First-principles data

Formula & Space group & Method & Volume [Å³/atom] & measured \\
\hline
NaLa2Y & R-3m & DFT-r2SCAN & 37.1 & - \\
anatase TiO2 & I41/amd & r²SCAN+U & 11.5 & volume 11.17 Å³/atom (diffraction) \\
Mo2C8O2NCl4 & Amm2 & r²SCAN+rVV10 & 14.1 & - \\
strontium metaborate & C2 & DFT-r2SCAN & 12.3 & SrB2O4 (Pbcn): volume 12.26 Å³/atom (293 K, diffraction) \\
Rh3InBi2 & P-6 & rev-vdW-DF2 & 20.9 & - \\
PbV2O7 & Pa-3 & DFT-r2SCAN & 18.0 & - \\
CaCr2O4 & Fd-3m & r²SCAN+U & 11.7 & CaCr2O4 (Pmmn): volume 11.79 Å³/atom (diffraction) \\
ZnAlSbTe & I212121 & DFT-r2SCAN & 29.1 & - \\
ZnBe2O3 & Imm2 & DFT-r2SCAN & 8.2 & - \\
Li3Nb2Mo2Ru4GaGe3 & Cm & DFT-HSE06 & 14.2 & - \\
HfBi & Pnma & DFT-r2SCAN & 25.9 & - \\
BiZn(OH)Te2·3H2O & Cm & optB86b-vdW & 14.9 & - \\
Ca2FeNiH6 & Fm-3m & DFT-r2SCAN & 8.5 & - \\
KNaSb2Se4 & P1 & r²SCAN+rVV10 & 30.2 & - \\
Mg3BeTe4 & P-43m & r²SCAN+rVV10 & 30.4 & - \\
Hf2Zr3B10 & P6/mmm & DFT-r2SCAN & 10.1 & - \\
Zr4O5N2 & P1 & DFT-r2SCAN & 12.2 & - \\
Ni2FeS3 & Pmmn & DFT-r2SCAN & 17.5 & - \\
NaW2SbO8 & C2 & r²SCAN+rVV10 & 13.1 & - \\
KGaV2O7 & P21/c & r²SCAN+U & 13.8 & - \\
TiGe7O16 & P2/m & DFT-r2SCAN & 9.4 & - \\
Ag2ZnIn7 & I4/mmm & DFT-r2SCAN & 23.7 & - \\
Bi2SnS4 & R-3m & DFT-r2SCAN & 26.6 & - \\
LiNbO3-type nickel titanium oxide & - & DFT-r2SCAN & 10.0 & NiTiO3 (R-3): volume 10.11 Å³/atom (diffraction) \\
Li3Pd4Be16Al & P-43m & DFT-r2SCAN & 9.6 & - \\
BiMnCrO5 & Pbam & r²SCAN+U & 11.6 & - \\
gallium orthoborate & P21 & HSEsol & 10.1 & GaBO3 (R-3c): volume 8.53 Å³/atom (100 K, diffraction) \\
ReRu2Al3Ge2 & P4mm & DFT-r2SCAN & 13.9 & - \\
LiW2O4IBr4 & P-1 & r²SCAN+rVV10 & 22.8 & - \\
PtSiS & Pca21 & r²SCAN+rVV10 & 16.2 & - \\
Sr2Y3N4 & R-3m & DFT-PBEsol & 18.2 & - \\
YSbO3 & R-3 & vdW-DF-cx & 17.8 & - \\